Calculated properties

formula & space group & system & functional & result & measured \\
\hline
ordered In$_{0.25}$Ga$_{0.75}$Sb & Amm2 & - & DFT (r2SCAN) & frequency of the lowest Γ-point optical mode (negative values denote imaginary frequencies) 36.53 1/cm & - \\
PbTe$_{2}$Zn & R3m & - & DFT-PBE & frequency of the lowest Γ-point optical mode (negative values denote imaginary frequencies) 22.03 1/cm & - \\
smithsonite (zinc carbonate) & R$\bar{3}$c & - & DFT-PBEsol & frequency of the lowest Γ-point optical mode (negative values denote imaginary frequencies) 150.5 1/cm & - \\
NbTaSi2 & P4/mmm & - & PET-OMat-S (machine-learned potential) & frequency of the lowest Γ-point optical mode (negative values denote imaginary frequencies) -76.10 1/cm & - \\
ordered HgS$_{0.5}$Te$_{0.5}$ & P3m1 & - & DFT-PBEsol & frequency of the lowest Γ-point optical mode (negative values denote imaginary frequencies) 15.78 1/cm & - \\
BaNb$_{2}$O$_{6}$Sr & Fm$\bar{3}$m & - & MACE-MPA-0 (machine-learned potential) & frequency of the lowest Γ-point optical mode (negative values denote imaginary frequencies) -51.09 1/cm & - \\
O$_{6}$PbSr$_{2}$Zr & Fm$\bar{3}$m & - & SCAN & frequency of the lowest Γ-point optical mode (negative values denote imaginary frequencies) -188.1 1/cm & - \\
Al2GaAs3 & I-4m2 & +3% biaxial strain in the (110) plane, other dimensions held & SevenNet-l3i5 (machine-learned potential) & frequency of the lowest Γ-point optical mode (negative values denote imaginary frequencies) 87.06 1/cm & - \\
InNi$_{2}$Sb & Immm & - & PET-OMat-S (machine-learned potential) & frequency of the lowest Γ-point optical mode (negative values denote imaginary frequencies) 49.72 1/cm & - \\
Au$_{2}$Li & P6/mmm & - & DFT-PBEsol & frequency of the lowest Γ-point optical mode (negative values denote imaginary frequencies) -34.67 1/cm & - \\
hcp gold & - & (11$\bar{2}$0) biaxial strain, ε = +0.8% & EAM (force field) & frequency of the lowest Γ-point optical mode (negative values denote imaginary frequencies) 44.94 1/cm & - \\
I$_{2}$SrTi & P$\bar{3}$m1 & - & SevenNet-l3i5 (machine-learned potential) & frequency of the lowest Γ-point optical mode (negative values denote imaginary frequencies) 59.86 1/cm & - \\
SrTiO$_{3}$ (strontium titanate) & Imma & (001) biaxial strain, ε = -1.6% & DFT-PBE & frequency of the lowest Γ-point optical mode (negative values denote imaginary frequencies) -118.2 1/cm; average electronic part of the relative permittivity 6.325; mean long-wavelength refractive index 2.515 & unstrained SrTiO3 (Pm-3m): electronic permittivity 6.2 (square of refractive index), refractive index 2.4254 (at 560 nm, 293 K) \\
wurtzite AlAs & P63mc & - & PET-MAD-S 1.6 (machine-learned potential) & frequency of the lowest Γ-point optical mode (negative values denote imaginary frequencies) 76.94 1/cm & - \\
WN$_{2}$ (tungsten dinitride) & P$\bar{6}$m2 & +1% [1$\bar{1}$00] uniaxial strain & DFT-PBEsol & frequency of the lowest Γ-point optical mode (negative values denote imaginary frequencies) 557.0 1/cm; average electronic part of the relative permittivity 13.68; mean long-wavelength refractive index 3.699 & - \\
BSb & P-6m2 & - & DFT (LDA) & frequency of the lowest Γ-point optical mode (negative values denote imaginary frequencies) -176.8 1/cm & - \\